{"compound": "ordered Sn0.25Ge0.75S", "space_group": "Pm", "experiment": "Sn0.25Ge0.75S (Pnma): band gap = 1.4 eV (nanostructure, diffuse reflectance)", "method": "HSE06@PBE", "theoretical energy band gap [eV]": 1.49}
{"compound": "Ag3Cu2NiSn2", "space_group": "Pmm2", "method": "MS2", "remark": "doubtful: it includes the strain energy of another functional's geometry", "ΔHf [eV atom⁻¹]": 0.01}
{"compound": "Pb4As", "space_group": "I4/mmm", "system": "sheared by +4.5% between the [100] and [001] axes", "method": "PBE", "DOS near EF (about ±0.2 eV) [states/eV per atom]": 0.494, "strain energy per atom [meV/atom]": 3.242, "τ [GPa]": 0.712}
{"compound": "NiAgCuAl", "space_group": "F-43m", "method": "EAM (force field)", "lowest optical-branch frequency at the BZ center (negative for an imaginary mode) [cm^-1]": 150.3}